We ran r2SCAN meta-GGA on 4H hexagonal Ag (sheared by +4.5% between the [1-100] and [11-20] axes) and found that its computed Eg is 0.00 eV. In the lab, unstrained Ag (Fm-3m) shows a band gap of 0 eV (a metal, no gap).
We ran PBE0 on Se2 Sn1 Zn1 in I-42d and found that its computed Eg is 1.64 eV.
We ran DD-r2SCANH on Mg1 S1 in P4_2/mnm and found that its computed Eg is 5.58 eV.
When BeGa2Te4 in I-4 (+1% biaxial strain in the (001) plane) is calculated with GLLB-SC, the computed Eg is 1.63 eV.